Calculations on platinum monogermanide (PtGe) in R-3m, no. 166 with r2SCAN yield an average volume per atom of 18 Å³ per atom. In experiments on PtGe (Pnma), the volume is 16.14 Å³/atom (diffraction).

Calculations on Ca2LiO2Br in R-3m, no. 166 with r2SCAN yield a static relative permittivity of 8.